Computed values

Q: What does r2SCAN give for cubic AlCu [Pm-3m]?
A: The density of electronic states g(E) within roughly 0.2 eV on either side of the Fermi level is 0.290 states/eV per atom and the Fermi-surface average of vF is 9.106 10⁵ m/s.

Q: What does PBE give for CHf2In MAX phase (+4.5% biaxial strain in the (0001) plane)?
A: The unit-cell edge length a is 3.474 Å, the c lattice constant is 14.55 Å, the D_calc is 10.56 g/cm^3, the average nearest-neighbor distance is 2.538 Å, the minimum first-shell coordination distance d_min of C is 2.327 Å and the maximum first-shell bond length around carbon is 2.327 Å.
In the lab, unstrained CHf2In (P63/mmc) shows a = 3.31 Å (powder, X-ray diffraction) and a density of 11.57 g/cm³ (theoretical density from lattice parameters).

Q: What does PBEsol give for cubic MnS [Fm-3m] (remark: not the ground state)?
A: The D_calc is 4.724 g/cm^3, the average nearest-neighbor distance is 2.482 Å, the unit-cell edge length a is 4.964 Å and the average nearest-neighbor distance at the 6-coordinate S site is 2.482 Å.
In experiments on it, the density is 4 g/cm³ (α, cubic, 298 K) and a = 5.224 Å (rock salt, diffraction reference card).

Q: What does RPBE give for trigonal PtS6Sn2 [P-3m1]?
A: The average electron effective mass is 0.43 m_0.

Task: estimate the LDA result for WMoTe4 [P-6m2].
Answer: lowest ω_opt(Γ) (< 0 if imaginary) 27.73 1/cm

Q: What does PBE0 give for monoclinic Cu7InO4 [P2/m] (+1.5% biaxial strain in the (100) plane)?
A: The calculated Eg^dir is 2.320 eV.

Task: estimate the PBE result for tetragonal Al2Pt [I4/mmm] (-1% biaxial strain in the (001) plane).
Answer: lowest ω_opt(Γ) (< 0 if imaginary) 158.2 1/cm

Task: estimate the HSE06@PBE result for an atomically thin sheet of S2Sb2SnTe2 (remark: doubtful).
Answer: electron affinity (EA) 4.75 eV

Q: What does PBEsol give for trigonal CdTe2Zn [P3m1]?
A: The c13 is 28.30 GPa, the c33 is 86.81 GPa, the c44 is 14.63 GPa, the Poisson's ratio (Voigt–Reuss–Hill average) is 0.327, the longitudinal wave velocity of the polycrystalline aggregate is 3.423 km s⁻¹ and the transverse sound velocity vt of the polycrystalline aggregate is 1.737 km s⁻¹.

Q: What does SCAN give for monoclinic Hf2NiPtSi2 [P21/m] (on the lattice of Ti2PtNiSi2)?
A: The calculated electronic band gap is 0.00 eV.

Task: estimate the r2SCAN result for monoclinic SSiTe3 [Cm].
Answer: density of electronic states g(E) within roughly 0.2 eV on either side of the Fermi level 0.298 states/eV per atom

Q: What does LDA give for tetragonal O2PbZn [P4/nmm] (+2% biaxial strain in the (001) plane)?
A: The hole effective mass mh* harmonically averaged over directions is 0.796 m_0.

Task: estimate the PBE result for rhombohedral CoNi3Si10Ti [R3m].
Answer: formation energy from the elements -0.36 eV atom⁻¹

Q: What does PBEsol give for rhombohedral CNbW [R3m] (on the lattice of WMoC)?
A: The ab-plane ρ × λ is 7.146 10⁻¹⁶ Ω m² and the ρλ along the c-axis is 7.354 10⁻¹⁶ Ω m².

Task: estimate the PBE result for orthorhombic Al2BInN4 [Pmm2].
Answer: average volume per atom 10.9 Å3/atom

Task: estimate the optB86b-vdW result for anatase O2Ti [I41/amd] (-3% biaxial strain in the (100) plane).
Answer: hole effective mass mh* harmonically averaged over directions 1.417 m_0, total energy per atom referenced to zero strain 22.43 meV per atom and average in-plane stress (σxx + σyy)/2 (tensile > 0) -10.96 GPa
Experiment gives unstrained O2Ti (anatase, I41/amd) a hole mass of 0.8 m_e.

Q: What does PBE+D3(BJ) give for Sb2Te3 [Pnma]?
A: The average electron effective mass is 0.20 m_0.

Q: What does PBE give for an atomically thin sheet of Br4CoNi (+0.75% biaxial strain in its plane)?
A: The largest local spin magnetic moment μ_spin is 2.416 μB, the total energy per atom referenced to zero strain is 0.667 meV per atom and the mean in-plane stress (σxx + σyy)/2 (negative in compression) is 0.390 N/m.

Q: What does PBEsol give for PdPtSi2 [P21/m] (-1.5% uniaxial strain along [010], other dimensions held)?
A: The total energy per atom referenced to zero strain is 2.606 meV per atom and the uniaxial tensile stress (negative in compression) is -3.632 GPa.

Task: estimate the PBE result for orthorhombic Ag6SbSn [Pmm2].
Answer: average volume per atom 20.0 Å3/atom

Q: What does r2SCAN give for hexagonal B2Mn [P6/mmm] (remark: not the ground state; doubtful)?
A: The bulk modulus K is 157 GPa.
In experiments on B2Mn (P6/mmm), the bulk modulus is 169.9 GPa (powder, X-ray diffraction in a diamond anvil cell).

Task: estimate the PBE result for orthorhombic Au3Bi2Cu3 [Amm2] (remark: doubtful: it includes the strain energy of another functional's geometry).
Answer: formation energy from the elements 0.13 eV atom⁻¹

Q: What does LDA give for cubic AuInMnNi [P-43m] (remark: doubtful: it includes the strain energy of another functional's geometry)?
A: The formation energy from the elements is 0.09 eV atom⁻¹.

Q: What does HSE06@PBE give for tetragonal GeSi3 [P-4m2] (+2% biaxial strain in the (100) plane, other dimensions held)?
A: The calculated electronic band gap is 0.85 eV.